DFT results

When the (510) surface of Sc5Se2 (C2/c) is calculated with r2SCAN, the surface energy is 1.0 J/m^2.
When the (113) surface of BaRh5As3 (Cmcm) is calculated with r2SCAN, the surface energy is 1.2 J/m^2.
When KBaP3O9 (P-1) is calculated with r²SCAN+rVV10, the modulus of rigidity is 23 GPa and the Young's modulus of elasticity is 58 GPa.
We ran r2SCAN on Sm4Cd3 (I4/mmm) and found that its formation energy from the elements is -0.3 eV per atom.
We ran r2SCAN on a (001)-oriented surface of K2BaTa2O7 (I4/mmm) and found that its ionization potential (IP) is 4.2 eV.
When a (0001)-oriented surface of KSnSb (P63mc) is calculated with r2SCAN, the surface energy is 0.4 J/m^2.
When RuIrO4 (Cmmm) is calculated with PBEsol+DMFT at 600 K, the magnetic-ion share of the DMFT DOS at the gap edge where that share is smaller (0 if gapless or if a wide band sets the gap) is 0.00 %.
When cubic Y2O3 (Ia-3) is calculated with r2SCAN, the volume is 15 Å³/atom. When it is measured, the volume is 14.90 Å³/atom (295 K, diffraction).